* Ge₂SiC in P3m1, trigonal, at 1.5 GPa: DFT (LDA) density of states within about 0.2 eV of the Fermi level 0.425 states/eV per atom, mean Fermi velocity 6.168 10⁵ m/s
* InNbO4 in Cmmm, +1.2% biaxial strain in the (010) plane: DFT-PBE volume 13.0 Å³/atom; vs measured: unstrained InNbO4 (P2/c): volume 11.96 Å³/atom (diffraction)
* TiW6 in Fmmm, +2.4% biaxial strain in the (001) plane: DFT-PBEsol longest distance from W to its first shell of neighbours 2.801 Å, strain normal to the (001) plane -2.026 %
* RuMoCN in P6₃mc, hexagonal: DFT-PBEsol density of states within about 0.2 eV of the Fermi level 0.756 states/eV per atom
* CoAuSn8 in C222: SevenNet-0 (machine-learned potential) shear modulus (Hill average) 9.35 GPa, Young's modulus (Hill average) 26.46 GPa, Poisson's ratio (Hill average) 0.414, longitudinal speed of sound in a polycrystal 2.805 km/s, transverse speed of sound in a polycrystal 1.072 km/s, elastic Debye temperature 124.5 K
* Fe2GaO4 in Imma, +2.4% biaxial strain in the (001) plane: DFT-PBE (remark: doubtful) density of states within about 0.4 eV of the Fermi level 0.531 states/eV per atom, spin polarisation near the Fermi level 2.55 %
* BAlAsSb in Pmm2, +1.5% uniaxial strain along [010]: DFT (LDA) density of states within about 0.2 eV of the Fermi level 0.045 states/eV per atom, energy relative to the unstrained cell 2.070 meV/atom, uniaxial stress, positive in tension 2.094 GPa
* TlAlTi₂S₆ in Pmm2, orthorhombic: PET-OMat-S (machine-learned potential) (remark: doubtful: it relaxed to a cell whose proportions differ from the given one's by over 8%) shear modulus (Hill average) 9.77 GPa, Young's modulus (Hill average) 24.76 GPa
* ordered In₀.₈Ga₀.₂Sb in Imm2, orthorhombic: DFT-r2SCAN longest distance from Ga to its first shell of neighbours 2.718 Å
* Ba₂InTaO₆ in Fm3̄m, cubic: LAK (remark: doubtful) mean electron effective mass 2.53 m_e
* InWAs₃ in R3̄c, rhombohedral: PET-MAD-S 1.6 (machine-learned potential) lowest optical phonon at the zone centre (negative if imaginary) -39.42 cm⁻¹
* ordered Sc₀.₅In₀.₅N in R3̄m, rhombohedral, +2% biaxial strain in the (0001) plane: DFT-PBEsol energy relative to the unstrained cell 12.46 meV/atom, mean in-plane stress, positive in tension 8.162 GPa
* K₂Sr₃La₂O₇ in Immm, orthorhombic, -1.2% uniaxial strain along [100]: DFT-PBEsol longest distance from O to its first shell of neighbours 2.823 Å, mean transverse strain 0.325 %
* NaGaSe2 in P-6m2: DFT (LDA) (remark: doubtful: it includes the strain energy of another functional's geometry) formation energy -0.24 eV/atom
* Nb₂O₅ in Cmmm, orthorhombic, +2% uniaxial strain along [001], other dimensions held: DFT-PBE calculated band gap 1.45 eV; vs measured: Nb2O5 (phase not stated): band gap 3.4 eV (n-type)
* KTlAl2H8 in Cmmm: RPBE (remark: doubtful) calculated smallest direct gap 2.762 eV